formula, symmetry, system, functional, remark, result, lab value
LaAlP2O6, "R-3m, #166", P = 5 GPa, mTASK, doubtful, mean electron mass 7.30 electron masses, -
FePO4, "I41/a, #88", P = 6 GPa, SevenNet-l3i5 (machine-learned potential), -, volume 9.1 Å³ per atom, "FePO4 (P3121) at ambient pressure: volume = 13.62 Å³/atom (173 K, diffraction)"
CaB4O7, "Cmcm, #63", under biaxial strain of +3.6% in the (001) plane, DD-r²SCANH, -, theoretical band gap 10.09 eV, -
InSbSe4, P-1, -, MACE-MPA-0 (machine-learned potential), doubtful: it includes the strain energy of another functional's geometry, energy relative to the P2/m order -30.45 meV/atom, -
AgGaTe2, "Amm2, #38", uniaxial [010] strain of -2.4%, LDA, -, density of states within about 0.4 eV of the Fermi level 0.272 states/eV per atom, -
NiPtAg4Cu10, Pm, +3% uniaxial strain along [001], EAM (force field), -, volume 13.6 Å³ per atom, -
Fe9Al8In4, "P1, #1", -, r2SCAN, -, density of states within about 0.4 eV of the Fermi level 0.402 states/eV per atom; spin polarisation near the Fermi level -38.74 %; largest spin moment on one atom 2.604 μB, -
TaW5Mo, "Fmm2, #42", under biaxial strain of -3% in the (001) plane, r2SCAN, -, "density of states within about 0.2 eV of the Fermi level 0.402 states/eV per atom; mean in-plane stress, positive in tension -17.40 GPa", -
Ti3Ag3Pd2, "R-3m, #166", -, SevenNet-l3i5 (machine-learned potential), -, volume 16.8 Å³ per atom, -
Cs2CuAuCl6, "I4/mmm, #139", -, WC, -, volume 26.9 Å³ per atom, -
TlGaF6, R-3, -, r2SCAN, -, mean electron mass 0.57 electron masses, -
Sn2GeSe3, "C2/m, #12", C2/m ordered phase, r2SCAN, -, density 5.920 g/cm³; mean distance to the nearest neighbour 2.860 Å; lattice constant a 7.234 Å; lattice constant b 12.45 Å; lattice constant c 7.219 Å; β of the conventional cell 109.2 °, -
CsRbO8BrCl, R3m, -, r2SCAN, -, median energy of the optical transitions 12.17 eV, -
ZnCu4In, "F-43m, #216", -, r²SCAN-L, -, density of states within about 0.2 eV of the Fermi level 0.415 states/eV per atom, -
Be3MoN3, "Cmcm, #63", -, r2SCAN, -, density of states within about 0.4 eV of the Fermi level 0.259 states/eV per atom, -
RuSb, "Pnma, #62", -, vdW-DF2, -, theoretical band gap 0.00 eV, "band gap = 0 eV (a metal, no gap)"
LaLiCdAs2, "P3m1, #156", under biaxial strain of +0.75% in the (0001) plane, HSE06, -, strain normal to the (0001) plane -0.500 %, -
SrCaIr2Al6, "Amm2, #38", -, HSE06, -, volume 20.1 Å³ per atom, -
RaCrS2, "P4/nmm, #129", under biaxial strain of +3% in the (001) plane, LDA, -, volume 24.3 Å³ per atom, -
Ir7Co, "I4/mmm, #139", -, HSE06, -, density of states within about 0.4 eV of the Fermi level 0.654 states/eV per atom; largest spin moment on one atom 2.428 μB, -
PdPtGe, "P63mc, #186", under biaxial strain of +2.4% in the (0001) plane, PBEsol, -, "density of states within about 0.2 eV of the Fermi level 0.398 states/eV per atom; energy relative to the unstrained cell 10.61 meV/atom; mean in-plane stress, positive in tension 4.299 GPa", -
CsInS2, "R-3m, #166", -, WC, doubtful, hole mass (harmonic mean over directions) 0.701 m_e, -
Ti2Fe2Ir2SnAl, "P-4m2, #115", uniaxial [110] strain of -2%, r2SCAN, -, "density of states within about 0.2 eV of the Fermi level 0.262 states/eV per atom; spin polarisation near the Fermi level 79.02 %; largest spin moment on one atom 0.946 μB; energy relative to the unstrained cell 2.699 meV/atom; uniaxial stress, positive in tension -4.011 GPa", -
EuHg, "R-3m, #166", -, mBEEF, -, net moment 3.91 μB per atom, -
MnRh2Ga, "Fm-3m, #225", magnetic configuration: parallel, LDA, -, net moment 1.03 μB per atom, -
Ti3W3CN5, "P3m1, #156", -, LDA, -, density of states within about 0.4 eV of the Fermi level 0.426 states/eV per atom, -
Sc4SeO2, "R-3m, #166", -, r2SCAN, -, theoretical band gap 0.00 eV, -
RhCuO3, "C2/m, #12", fixed CoCuO3 cell, TASK, "doubtful: the average over energy may be far from the value at the Fermi level itself, and can even change the other way", density of states within about 0.2 eV of the Fermi level 0.564 states/eV per atom, -
gamma-TiAl, -, uniaxial [110] strain of +0.75%, r2SCAN, -, lowest optical phonon at the zone centre (negative if imaginary) 276.4 cm⁻¹, -
Zn2HgSe2Te, "Cm, #8", -, optB88-vdW, -, mean electron mass 0.04 electron masses, -
Ti2Al5, R-3m, -, MACE-MPA-0 (machine-learned potential), -, volume 16.6 Å³ per atom, -
RhSn2, "Fm-3m, #225", -, rSCAN, -, energy of formation -0.39 eV per atom, -